DFT results

monoclinic SnSi2O6 (C2) / PBE (remark: without LO-TO splitting) / ω_max(Γ): 1057 cm^-1
hexagonal close-packed rubidium / PBE (remark: without LO-TO splitting) / ω_max(Γ): 46 cm^-1
rhombohedral lithium indium oxide (R-3m), -0.75% uniaxial strain parallel to [0001] / PBE+D3(BJ) (remark: without LO-TO splitting) / ω_max(Γ): 480 cm^-1
tetragonal SnHf3O8 (I-42m) / PBE (remark: without LO-TO splitting) / ω_max(Γ): 687 cm^-1
tetragonal Zn2SSe (P-4m2), (110) biaxial strain, ε = +0.8% / revPBE+D3 (remark: without LO-TO splitting) / ω_max(Γ): 307 cm^-1
anatase (titanium dioxide), under biaxial strain of +3% in the (001) plane, other dimensions fixed / GFN1-xTB (tight binding) (remark: without LO-TO splitting) / ω_max(Γ): 465 cm^-1; vs measured: unstrained TiO2 (anatase, I41/amd): highest zone-centre phonon 639 cm⁻¹ (powder, Raman)
cubic Zr3HfS8 (P-43m) / SevenNet-0+D3(BJ) (machine-learned potential) (remark: without LO-TO splitting) / ω_max(Γ): 340 cm^-1
Ge3Si5 (Cmm2) / Tersoff (force field) (remark: without LO-TO splitting) / ω_max(Γ): 515 cm^-1
rhombohedral ZnMgO2 (R3m), under 3 GPa / PBE (remark: without LO-TO splitting) / ω_max(Γ): 545 cm^-1
tetragonal AgTi2 (I4/mmm), lattice parameters set to Zr2Ag values / PBEsol (remark: without LO-TO splitting) / ω_max(Γ): 226 cm^-1
trigonal Ga2PSb (P3m1) / LDA (remark: without LO-TO splitting) / ω_max(Γ): 352 cm^-1
rhombohedral zinc metasilicate (R32) / PBE (remark: without LO-TO splitting) / ω_max(Γ): 778 cm^-1
cubic AuFe3 (Pm-3m) / MACE-MPA-0 (machine-learned potential) (remark: without LO-TO splitting) / ω_max(Γ): 218 cm^-1
AgCuSn2 (Pnnm) / WC (remark: without LO-TO splitting) / ω_max(Γ): 231 cm^-1
rhombohedral ZrAl2BaO6 (R32) / rigid-ion Morse (force field) (remark: without LO-TO splitting) / ω_max(Γ): 866 cm^-1
hexagonal ZnKP (P6_3/mmc) / r2SCAN (remark: without LO-TO splitting) / ω_max(Γ): 331 cm^-1
monoclinic Mg2GeSiO6 (Cc) / SevenNet-0 (machine-learned potential) (remark: without LO-TO splitting) / ω_max(Γ): 990 cm^-1
trigonal Zr2Si4C3Ge3 (P3m1) / PET-OMAD-S (machine-learned potential) (remark: without LO-TO splitting) / ω_max(Γ): 712 cm^-1
rhombohedral PdCoGe2Si2 (R-3m) / SevenNet-l3i5 (machine-learned potential) (remark: without LO-TO splitting) / ω_max(Γ): 269 cm^-1
niobium diselenide, sheet / RPBE (remark: without LO-TO splitting) / ω_max(Γ): 279 cm^-1
orthorhombic perovskite scandium aluminate, (001) biaxial strain, ε = +2.4% / PBE (remark: without LO-TO splitting) / ω_max(Γ): 663 cm^-1
tetragonal WTiTe8 (P422) / PBE (remark: without LO-TO splitting) / ω_max(Γ): 226 cm^-1
orthorhombic Al3WN2 (Imm2) / PBEsol (remark: without LO-TO splitting) / ω_max(Γ): 669 cm^-1
trigonal MgPb2S2Se (P-3m1), (0001) biaxial strain, ε = +3% / rev-vdW-DF2 (remark: doubtful; without LO-TO splitting) / ω_max(Γ): 308 cm^-1